Calculated properties

* Cu₂Au₈Ga (C2/m): r2SCAN worst-axis ρ0λ 11.6 ×10⁻¹⁶ Ω m²
* ZrTiIr (Pnma): r2SCAN absorptive part ε2 of the interband dielectric function averaged from 800 to 2500 nm 35
* Pd₂AgTl (P4/mmm): r2SCAN nearest-neighbour Pd–Ag distance 2.86 angstrom, nearest-neighbour Pd–Tl distance 2.86 angstrom
* Co₂MnSi (P4/mmm): r2SCAN magnetic moment per atom 1.2 Bohr magnetons per atom; vs experiment: Co2MnSi (L2_1 full Heusler, Fm-3m): saturation moment per atom 1.268 μB (4 K, neutron diffraction)